Calculations on TaAlSi [P3112] with rev-vdW-DF2 yield a density of states within about 0.2 eV of the Fermi level of 0.435 states/eV per atom. Calculations on KCd2Hg2Sb3 [R-3m, #166] (on the lattice of KCd2Hg2As3) with PBEsol yield a density of states within about 0.2 eV of the Fermi level of 0.162 states/eV per atom. Calculations on ScTa2Ga4 [I4/mmm, #139] (+1.5% biaxial strain in the (001) plane) with mBEEF yield a density of states within about 0.2 eV of the Fermi level of 0.385 states/eV per atom. With r2SCAN, we obtain for Mn2AlB2 MAB phase (+2% uniaxial strain along [001], other dimensions held) a density of states within about 0.2 eV of the Fermi level of 0.362 states/eV per atom, a spin polarisation near the Fermi level of 78.31 %, a largest spin moment on one atom of 0.554 μB, an energy relative to the unstrained cell of 5.525 meV/atom and a uniaxial stress, positive in tension of 9.247 GPa. As measured, unstrained Mn2AlB2 (Cmmm) has an ordered moment of 0.71 μB (for Mn, 1.6 K, neutron powder diffraction). Calculations on WP2 [C2/m, #12] (+2.25% shear strain between [010] and [100]) with PBEsol yield a density of states within about 0.2 eV of the Fermi level of 0.274 states/eV per atom, an energy relative to the unstrained cell of 2.733 meV/atom and a shear stress of 2.696 GPa. With rMS-RPBEl, we obtain for Ti3VN4 [Cmmm, #65] (-1.5% biaxial strain in the (001) plane) a density of states within about 0.2 eV of the Fermi level of 0.463 states/eV per atom, an energy relative to the unstrained cell of 8.881 meV/atom and a mean in-plane stress, positive in tension of -9.193 GPa. With PBEsol, we obtain for TiNb4 [I4/m, #87] a density of states within about 0.2 eV of the Fermi level of 1.578 states/eV per atom. Calculations on TiMoAs2 [Pmc21] (-1% uniaxial strain along [001]) with PBEsol yield a density of states within about 0.2 eV of the Fermi level of 0.421 states/eV per atom, an energy relative to the unstrained cell of 1.004 meV/atom and a uniaxial stress, positive in tension of -1.825 GPa. Calculations on Al2V3Mo2 [R-3m, #166] with HSE06 yield a density of states within about 0.2 eV of the Fermi level of 0.499 states/eV per atom. Calculations on Ta2NbAl5 [I4/mmm, #139] with optB88-vdW yield a density of states within about 0.2 eV of the Fermi level of 0.351 states/eV per atom. Calculations on LaAu2Si2 [P4/nmm, #129] (on the lattice of UAu2Si2) with r2SCAN yield a density of states within about 0.2 eV of the Fermi level of 0.271 states/eV per atom. Calculations on Ti3NbCu2 [P4/mmm, #123] (-1.2% biaxial strain in the (100) plane) with vdW-DF-C09 yield a density of states within about 0.2 eV of the Fermi level of 1.416 states/eV per atom.